{"compound": "ordered Mg0.75Zn0.25O", "space_group": "P3m1", "method": "DFT (PBE)", "calculated band gap E_g [eV]": 2.08}
{"compound": "AlAs3Ga2 (11-20) surface", "space_group": "P3m1", "system": "8.0 Å thick layer", "method": "DFT (PBEsol)", "calculated band gap E_g [eV]": 0.97}
{"compound": "C (110) surface", "space_group": "Fd-3m", "system": "5.0 Å slab, dangling bonds saturated with H", "expt.": "bulk C (diamond, Fd-3m): band gap = 5.5 eV (298 K)", "method": "SCC-DFTB+LJ (tight binding)", "calculated band gap E_g [eV]": 7.95}
{"compound": "CoNb2Ru3Ti2", "space_group": "Fmmm", "method": "DFT (PBEsol)", "calculated band gap E_g [eV]": 0.00}
{"compound": "LaNbO4", "space_group": "P2/c", "expt.": "LaNbO4 (monoclinic fergusonite, C2/c): band gap = 4.35 eV (powder, UV-vis diffuse reflectance)", "method": "HSE06 hybrid DFT", "calculated band gap E_g [eV]": 4.89}
{"compound": "orthorhombic Ag3Sn (100) surface", "system": "7.3 Å thick layer", "expt.": "bulk Ag3Sn (Pmmn): band gap = 0 eV (a metal, no gap)", "method": "DFT (PBE)", "calculated band gap E_g [eV]": 0.00}
{"compound": "NaSb (001) surface", "space_group": "P2_1/c", "system": "16.7 Å thick layer", "expt.": "bulk NaSb (monoclinic, P21/c): band gap = 0.8 eV (approximate)", "method": "HSE06@PBE", "calculated band gap E_g [eV]": 1.15}
{"compound": "GaIn2O6Sc", "space_group": "R3", "method": "HSE06 hybrid DFT", "calculated band gap E_g [eV]": 3.76}
{"compound": "chalcopyrite BeN2Si (110) surface", "system": "5.8 Å thick layer", "method": "HSE06 hybrid DFT", "calculated band gap E_g [eV]": 4.29}
{"compound": "alpha-GeSe", "space_group": "Pnma", "system": "sheet, 3 layers", "expt.": "GeSe (Pnma): band gap = 1.26 eV (nanostructure, 4 layers, diffuse reflectance)", "method": "HSE06@PBE", "calculated band gap E_g [eV]": 1.39}
{"compound": "C2SiZr (11-20) surface", "space_group": "R3m", "system": "9.9 Å thick layer", "method": "DFT (PBEsol)", "calculated band gap E_g [eV]": 0.74}
{"compound": "AuPt", "space_group": "P4/mmm", "expt.": "Au0.5Pt0.5 (alloy): band gap = 0 eV (metallic, no gap)", "method": "RPBE", "calculated band gap E_g [eV]": 0.00}
{"compound": "B2 ScRh", "space_group": "Pm-3m", "system": "(110) surface, 9.0 Å film", "expt.": "bulk ScRh (CsCl type, Pm-3m): band gap = 0 eV (a metal, no gap)", "method": "HSE06 hybrid DFT", "calculated band gap E_g [eV]": 0.00}
{"compound": "Ca2FN", "space_group": "R-3m", "method": "PBE+D3", "calculated band gap E_g [eV]": 1.96}
{"compound": "Al2Ga2NP3", "space_group": "I-42m", "method": "DFT-LDA", "calculated band gap E_g [eV]": 0.77}
{"compound": "Ge2N4Si (010) surface", "space_group": "P2_1/m", "system": "7.6 Å thick layer", "method": "HSE06@PBE", "calculated band gap E_g [eV]": 2.17}
{"compound": "Cd2MgSeTe2", "space_group": "Cm", "method": "HSE06@PBE", "calculated band gap E_g [eV]": 1.77}
{"compound": "ordered Sn0.375Si0.125Ge0.5", "space_group": "Fmm2", "method": "AM05", "calculated band gap E_g [eV]": 0.00}
{"compound": "scheelite GeO4Zr", "method": "HSE06@PBE", "calculated band gap E_g [eV]": 5.96}
{"compound": "ScInN2", "space_group": "P3m1", "system": "(11-20) surface, 3.6 Å film", "method": "r2SCAN+D3(BJ)-ATM", "calculated band gap E_g [eV]": 1.82}
{"compound": "MoS2", "system": "2D slab", "method": "HSE03", "calculated band gap E_g [eV]": 1.99}
{"compound": "BaMg2Sb2", "space_group": "P-3m1", "system": "(10-11) surface, 11.2 Å film", "method": "DFT (PBE)", "calculated band gap E_g [eV]": 0.81}
{"compound": "AgCoCu2 (11-20) surface", "space_group": "P-6m2", "system": "5.2 Å thick layer", "method": "DFT (PBEsol)", "calculated band gap E_g [eV]": 0.00}
{"compound": "ordered Sn0.5Ge0.5Se2", "space_group": "C2/m", "system": "2D slab, N = 2 layers", "method": "r2SCAN meta-GGA", "calculated band gap E_g [eV]": 0.36}